Calculated properties

At the HSE level, the (010) surface plane of ordered Hf0.5Zr0.5O2 (P21/c, #14) (outermost layer 2 O, subsurface HfZr, from the bulk band edges) shows an E_vac − E_VBM of 8.61 eV.
According to HSE, the (010) surface of MgHg2Se3 (Imm2) (ending in HgSe over MgSe, from the bulk band edges) has an E_vac − E_VBM of 6.34 eV.
According to HSE, the (001) surface plane of AgPtGaO4 (Imma, #74) (outermost layer half a layer of Ga, subsurface 2 O, from the bulk band edges) has an E_vac − E_VBM of 5.35 eV.
According to HSE, the (110) surface of cubic K3Sb (Fm-3m) (ending in K3Sb over K3Sb, from the bulk band edges) has an E_vac − E_VBM of 3.23 eV. In the lab, K3Sb (phase not stated) shows an ionisation energy of 2.6 eV (film, effective photoemission threshold of photocathode).
According to HSE, the (010) surface plane of ordered In0.5Al0.5N (Pna21, #33) (outermost layer N, subsurface InAl, from the bulk band edges) has an E_vac − E_VBM of 6.36 eV.
At the HSE level, the (0001) surface plane of CaIn2As2 (R-3m, #166) (outermost layer In, subsurface As, from the bulk band edges) shows an E_vac − E_VBM of 4.16 eV.
At the r2SCAN+U level, the (010) surface plane of thortveitite-type Mn2As2O7 (outermost layer Mn, subsurface 2 O, from the bulk band edges) shows an E_vac − E_VBM of 6.22 eV.
At the r²SCAN level, the (100) surface plane of KNH2SO3 (Pbcm, #57) (outermost layer O, subsurface S, from the bulk band edges) shows an E_vac − E_VBM of 8.19 eV.
According to HSE, the (10-110) surface plane of TlPrTe2 (R-3m, #166) (outermost layer Te, subsurface TlPr, from the bulk band edges) (remark: 4f levels left out) has an E_vac − E_VBM of 4.36 eV.
At the r2SCAN+U level, the (100) surface plane of low-temperature tetragonal La2NiO4 (outermost layer half a layer of O, subsurface O, from the bulk band edges) shows an E_vac − E_VBM of 5.02 eV.
At the HSE level, the (010) surface plane of double perovskite Sr2YRuO6 (outermost layer O, subsurface O and Sr, from the bulk band edges) shows an E_vac − E_VBM of 6.56 eV.
According to HSE, the (001) surface of ScNbIr2Sb2 (Pmn21) (ending in half a plane of Ir over ScSb, from the bulk band edges) has an E_vac − E_VBM of 4.27 eV.
According to r2SCAN+rVV10, the (0001) surface plane of ordered MoSe1.5S0.5 (P-6m2, #187) (outermost layer Se, subsurface Mo, Se and S, from the bulk band edges) has an E_vac − E_VBM of 5.26 eV.
At the HSE level, the (001) surface plane of BaHfS3 (Pnma, #62) (outermost layer 2 S, subsurface S, from the bulk band edges) shows an E_vac − E_VBM of 6.65 eV.
According to HSE, the (0001) surface plane of Rb2LiGaF6 (R-3m, #166) (outermost layer half a layer of Li, subsurface RbF3, from the bulk band edges) has an E_vac − E_VBM of 8.00 eV.
At the r2SCAN+rVV10 level, the (11-20) surface of CdZnTe2 (R3m) (ending in CdZnTe2 over CdZnTe2, from the bulk band edges) shows an E_vac − E_VBM of 5.33 eV.
According to HSE, the (100) surface plane of kukharenkoite-(La) (Ba2La(CO3)3F) (outermost layer 2 O, subsurface O, from the bulk band edges) has an E_vac − E_VBM of 6.95 eV.
At the r2SCAN+rVV10 level, the (100) surface plane of Cd3Tl2Sb3 (C2/m, #12) (outermost layer TlSb, subsurface Tl, from the bulk band edges) shows an E_vac − E_VBM of 4.06 eV.
At the HSE level, the (10-1) surface plane of Sn2S3 (P21/m, #11) (outermost layer SnS, subsurface S, from the bulk band edges) shows an E_vac − E_VBM of 5.61 eV. Measurements on Sn2S3 (Pnma) find an ionisation energy of 4.66 eV (single crystal, XPS valence band edge and secondary electron cutoff).
At the HSE level, the (11-20) surface of LaCoSeO6 (P312) (ending in O over O and O, from the bulk band edges) shows an E_vac − E_VBM of 7.48 eV.
According to r2SCAN+rVV10, the (010) surface plane of ordered InAs0.75P0.25 (Pmm2, #25) (outermost layer InAs, subsurface InP, from the bulk band edges) has an E_vac − E_VBM of 5.13 eV.
According to r²SCAN, the (001) surface plane of YWN3 (C2/c, #15) (outermost layer N, subsurface 2 N, from the bulk band edges) has an E_vac − E_VBM of 6.15 eV.
At the r²SCAN level, the (101) surface plane of Sr3Cu2Fe2O5S2 (I4/mmm, #139) (outermost layer half a layer of Sr, subsurface O, from the bulk band edges) shows an E_vac − E_VBM of 3.15 eV.
According to HSE, the (100) surface plane of ordered Hg0.75Zn0.25S (P-43m, #215) (outermost layer half a layer of Hg, subsurface 2 S, from the bulk band edges) has an E_vac − E_VBM of 5.98 eV.